Simulation summary

* Si8C7Ge [P3m1]: revPBE electronic density of states near the Fermi level (within about 0.4 eV) 0.106 states/eV per atom
* rock-salt InN, lattice parameters set to HfN values: optB88-vdW calculated E$_g$^dir 1.712 eV; vs measured: unstrained InN (P63mc): band gap 0.7 eV (photoluminescence)
* ordered AlSe$_{0.75}$S$_{0.25}$, 2D sheet: PBE+D3(BJ) (remark: doubtful) IP 6.00 eV
* tetragonal Fe1 La1 Si1 [I4$_1$md, #109]: PW91 (remark: doubtful: it includes the strain energy of another functional's geometry) enthalpy of formation -0.38 eV atom⁻¹
* trigonal S5 Se1 Zn6 [P3m1, #156], (0001)-plane biaxial strain: -1%: PBEsol strain along the (0001) plane normal 0.688 %
* 24R-SiC, (0001)-plane biaxial strain: -0.5%: PET-OMat-S (machine-learned potential) volume per atom 10.4 Å³/atom; vs measured: unstrained SiC (24-layer polytype, R3m): volume 10.37 Å³/atom (diffraction)
* Hf2WNb2N5 [Immm]: WC electronic density of states near the Fermi level (within about 0.2 eV) 0.405 states/eV per atom
* Ga2 Se2 Te1, 2D sheet, lattice parameters set to Sb$_2$Se$_2$Te values: PBE wavenumber of the lowest-lying optical phonon at the Brillouin zone centre (negative if imaginary) -140.9 cm-1
* Fe13Pt3 [P4/mmm]: PBEsol electronic density of states near the Fermi level (within about 0.4 eV) 0.852 states/eV per atom, DOS spin polarization near E$_F$ -36.37 %, maximum spin magnetic moment on a single atom 2.721 μB
* rhombohedral BiFeO3 [R3c], +0.75% biaxial strain in the (0001) plane: HSE06 calculated E$_g$^dir 3.284 eV, maximum spin magnetic moment on a single atom 4.121 μB; vs measured: unstrained BiFeO3 (R3c): ordered moment 3.75 μB (for Fe)
* monoclinic Co2 Ni1 Pt1 [C2/m, #12]: PBEsol magnetic moment per atom 1.09 μB/atom
* tetragonal Si5 Sn1 [I$\bar{4}$m2, #119]: LDA elastic stiffness coefficient c$_{33}$ 142.2 GPa, elastic stiffness coefficient c$_{44}$ 66.83 GPa, VRH Poisson's ratio 0.230, calculated Vickers hardness (empirical relation) 8.489 GPa, longitudinal wave velocity of the polycrystalline aggregate 6.928 km s⁻¹, transverse wave speed c$_T$ in a polycrystalline solid 4.105 km s⁻¹